Formula  Space group  Case  Method  Remark  Result  expt.
cubic CaZrO3  #221  -  optB86b-vdW  -  unit-cell edge length a 4.114 angstrom  a = 4.02 Å (diffraction)
rock-salt RbF  Fm-3m  -  r2SCANh  -  highest Γ phonon frequency (with NAC) 276 cm⁻¹; longitudinal optical phonon frequency at the Γ point 276 cm⁻¹  zone-centre LO phonon = 286 cm⁻¹ (infrared reflectivity oscillator fit)
GdB6  Pm-3m  -  PBE+D3  -  formation energy -0.48 eV/atom  -
rhombohedral NaInSe2  #166  -  r2SCAN+rVV10  -  energy required to separate the solid into free neutral atoms 3.31 eV/atom  -
cubic ScNi2  #227  -  LDA  -  formation energy -0.57 eV/atom  formation enthalpy = -129 kJ/mol (powder, direct synthesis calorimetry)
L12 CrPt3  #221  -  r2SCAN+D4  -  unit-cell edge length a 3.889 angstrom  a = 3.873 Å (diffraction)
hexagonal WC  -  -  PBEsol  -  formation energy -0.24 eV/atom  formation enthalpy = -9.67 kcal/mol (α, 298.15 K)
hexagonal Bi3(TeO6)(BO3)  #173  -  PBE0  -  formation energy -1.42 eV/atom  -
cotunnite-type SnCl2  #62  on the r2SCAN+rVV10 structure  an optimally tuned hybrid with spin-orbit coupling  -  calculated bandgap energy 4.60 eV  band gap = 3.9 eV
orthorhombic Bi2Fe4O9  #55  on the r2SCAN+U structure  PBEsol with its own U and V  -  local spin moment on Fe 3.89 μ_B  ordered moment = 3.73 μB (single crystal, for Fe, 15 K, single-crystal neutron diffraction)
cubic Fe2MnGa  #225  -  HSE06  -  calculated bandgap energy 0.00 eV  -
nickelphosphide (Ni3P)  -  -  BEEF-vdW  -  bulk elastic modulus 189 GPa  bulk modulus = 195 GPa (schreibersite, 298 K, isothermal, third-order Birch-Murnaghan fit, powder and single-crystal data, synchrotron XRD compression)
B2 CsI  -  -  revPBE  -  bulk elastic modulus 7 GPa  bulk modulus = 13 GPa (cubic, polycrystal, 293 K)
V2AlC MAX phase  #194  -  PBE  without LO-TO splitting  maximum zone-center phonon frequency (no LO-TO splitting) 696 cm⁻¹  -
LiIO3  P63  -  r2SCAN+D3  -  ε_inf 3.55  electronic permittivity = 3.06 (along c, measured optical dielectric tensor)
olivine-type LiNiPO4  -  -  revPBE+D3  D3 may have made this false; in its own antiferromagnetic order  net spin moment 0.00 μB per atom  -
chalcopyrite CuAlS2  -  -  r2SCAN  -  formation energy -0.98 eV/atom  -
orthorhombic NdGaO3  #62  -  r2SCANh  -  unit-cell edge length a 5.500 angstrom; unit-cell edge length b 7.699 angstrom; lattice constant c 5.421 angstrom  a = 3.851 Å (perovskite, pseudocubic one-formula cell, on the paper's own axes)
FeAl  Pm-3m  -  LAK  -  formation energy -0.10 eV/atom  formation enthalpy = -50 kJ/mol (B2)
orthorhombic CsNbB2O6  #31  -  HSEsol  -  formation energy -2.66 eV/atom  -
monoclinic Ga4SnS7  #7  -  HSE06  -  formation energy -0.74 eV/atom  -
CaAlSiN3  Cc  -  LAK  -  calculated bandgap energy 4.02 eV  CaAlSiN3 (Cmc21): optical gap = 5.3 eV (powder, absorption edge, approximate, diffuse reflection)
skutterudite RhSb3  -  -  r2SCANh  -  unit-cell edge length a 9.272 angstrom  a = 9.229 Å (skutterudite, 298 K)
Ba2YInTe5  Cmc21  on the r2SCAN+rVV10 structure  G₀W₀@PBE  -  calculated bandgap energy 1.55 eV  band gap = 1.36 eV (powder, diffuse reflectance)
LiInS2  Pna21  on the r2SCAN structure  mBJ  -  calculated E_g^dir 3.43 eV  band gap = 3.57 eV (orthorhombic)
trigonal Cs2HfF6  #164  -  HSE06, corrected for spin-orbit coupling  -  calculated E_g^dir 9.35 eV  -
monoclinic Tl2Te  #15  -  LAK  -  unit-cell edge length a 16.853 angstrom; unit-cell edge length b 9.484 angstrom; lattice constant c 33.255 angstrom; lattice parameter β 98.74 degrees  -
hexagonal Be3Al2Si6O18  #192  -  RPBE  -  atomic volume 12.2 Å³ per atom  volume = 11.63 Å³/atom (diffraction)
cubic Li2Pt3B  #212  -  LAK  -  formation energy -0.59 eV/atom  -
wolframite-type MgWO4  -  -  revTPSS  -  bulk elastic modulus 142 GPa  bulk modulus = 160 GPa (wolframite, powder, high-pressure x-ray diffraction)
orthorhombic SiP  #36  -  vdW-DF2  -  atomic volume 22.8 Å³ per atom  volume = 20.64 Å³/atom (293 K, diffraction)
orthorhombic BaAg2SnS4  #23  -  HSE06, corrected for spin-orbit coupling  -  formation energy -0.89 eV/atom  -